Compound  Symmetry  System  Functional  Remark  Result  experiment
Na2NiTiO4  P2/m  -  PBEsol+U  -  maximum spin magnetic moment on a single atom 1.740 μB  -
TiWAl6  P4/mmm  -  DFT-PBEsol  -  lowest ω_opt(Γ) (< 0 if imaginary) 132.2 cm-1  -
TiWTe8  P422  -  optB88-vdW  -  lowest ω_opt(Γ) (< 0 if imaginary) 18.31 cm-1  -
Hg3S2Se  Cm  -  MACE-MPA-0 (machine-learned potential)  -  cell volume per atom 28 A^3/atom  -
Zr3Si3N8  P-6  in the Ge3Si3N8 lattice  DFT-PBEsol  -  lowest ω_opt(Γ) (< 0 if imaginary) -442.7 cm-1  -
Co5Ag6Au  P3m1  -  DFT-PBE  -  N(E) within ~0.4 eV of E_F 0.798 states/eV per atom; spin polarization P close to the Fermi level -62.98 %; maximum spin magnetic moment on a single atom 1.876 μB  -
ordered Si0.5Sn0.5  Cm  -  DFT-PBE  -  lowest ω_opt(Γ) (< 0 if imaginary) 28.84 cm-1  -
WNbS2Se2  P3m1  -  PW91  -  N(E) within ~0.2 eV of E_F 0.468 states/eV per atom  -
c-BN  -  -  DFT (r2SCAN)  -  cell volume per atom 6 A^3/atom  volume 5.91 Å³/atom (diffraction)
BiAsSe2  P3m1  -  PET-OMAD-S (machine-learned potential)  doubtful: it includes the strain energy of another functional's geometry  formation energy -0.2 eV atom⁻¹  -
ordered In0.25Ga0.25Al0.5P  P3m1  -  PBE0  -  calculated lowest direct bandgap 2.628 eV  -
YScIn2N4  Cm  +1% (100) biaxial strain  PET-MAD-S 1.6 (machine-learned potential)  -  energy difference ΔE with respect to the unstrained lattice 3.082 meV atom⁻¹; ⟨σ_∥⟩ (tension positive) 3.792 GPa  -